{"compound": "Pt2Ni2GeSi3", "space_group": "Pm", "method": "PET-OMat-S (machine-learned potential)", "energy of formation [eV per atom]": -0.50}
{"compound": "PtZnSe2", "space_group": "C2/m", "method": "revPBE", "remark": "doubtful: it includes the strain energy of another functional's geometry", "energy of formation [eV per atom]": -0.27}
{"compound": "CdGeO₂", "space_group": "Pnma", "method": "DFT-LDA", "remark": "doubtful: it includes the strain energy of another functional's geometry", "energy of formation [eV per atom]": -1.18}
{"compound": "CoPd", "space_group": "R-3m", "method": "revTPSS", "remark": "not the ground state", "energy of formation [eV per atom]": 0.16}
{"compound": "Sn₂CoCu₅", "space_group": "Pmm2", "method": "r²SCAN", "remark": "doubtful: it includes the strain energy of another functional's geometry", "energy of formation [eV per atom]": 0.12}
{"compound": "K₄Br₃Cl", "space_group": "Pm-3m", "method": "PET-OMAD-S (machine-learned potential)", "energy of formation [eV per atom]": -1.87}
{"compound": "CoTe (cobalt(II) telluride)", "space_group": "P6₃/mmc", "method": "RPBE", "energy of formation [eV per atom]": 0.02, "observed": "formation enthalpy = -38 kJ/mol, or -0.197 eV/atom (298 K)"}
{"compound": "FeVP₂S₆", "space_group": "C2", "method": "GGA-PBE", "remark": "doubtful: it includes the strain energy of another functional's geometry", "energy of formation [eV per atom]": -0.39}
{"compound": "Al4HfTiC5", "space_group": "R3m", "method": "revTPSS", "remark": "doubtful: it includes the strain energy of another functional's geometry", "energy of formation [eV per atom]": -0.48}
{"compound": "Cd₃PSb", "space_group": "Pmm2", "method": "GGA-PBEsol", "energy of formation [eV per atom]": 0.07}
{"compound": "HfZr2TaN4", "space_group": "P3m1", "method": "PET-OMAD-S (machine-learned potential)", "energy of formation [eV per atom]": -1.78}
{"compound": "Al₂RhRu", "space_group": "P2/m", "method": "SCAN", "remark": "doubtful: it includes the strain energy of another functional's geometry", "energy of formation [eV per atom]": -1.14}
{"compound": "GaInSbAs", "space_group": "R3m", "method": "GGA-PBE", "energy of formation [eV per atom]": -0.13}
{"compound": "In₄NPAs₂", "space_group": "R3m", "method": "GGA-PBEsol", "energy of formation [eV per atom]": 0.01}
{"compound": "D022 niobium trialuminide", "method": "GGA-PBEsol", "energy of formation [eV per atom]": -0.43}
{"compound": "V₂TiN₃", "space_group": "I4/mmm", "method": "PET-MAD-S 1.6 (machine-learned potential)", "energy of formation [eV per atom]": -1.46}
{"compound": "NaLiLa2Hf4O12", "space_group": "P1", "method": "WC", "remark": "doubtful: it includes the strain energy of another functional's geometry", "energy of formation [eV per atom]": -3.35}
{"compound": "Mn₆O₇F₅", "space_group": "Cm", "method": "PBE+U", "energy of formation [eV per atom]": -2.25}
{"compound": "ZrHf₂Er", "space_group": "Pmm2", "method": "GGA-PBEsol", "energy of formation [eV per atom]": 0.06}
{"compound": "SnGe₅N₈", "space_group": "Pm", "method": "DFT-LDA", "remark": "doubtful: it includes the strain energy of another functional's geometry", "energy of formation [eV per atom]": -0.23}
{"compound": "CdGe₄Se₂Te₃", "space_group": "I4mm", "method": "PET-OMat-S (machine-learned potential)", "energy of formation [eV per atom]": -0.17}
{"compound": "CuSe (copper(II) selenide)", "space_group": "Pmmn", "method": "rVV10", "remark": "doubtful: it includes the strain energy of another functional's geometry", "energy of formation [eV per atom]": 0.01, "observed": "CuSe (P63/mmc): formation enthalpy = -39.6 kJ/mol (at 298 K, by calorimetry)"}
{"compound": "HfTaNbN3", "space_group": "P21/m", "method": "PET-OMat-S (machine-learned potential)", "energy of formation [eV per atom]": -1.29}
{"compound": "BiSb3Se3Te3", "system": "sheet", "method": "rSCAN", "energy of formation [eV per atom]": -0.21}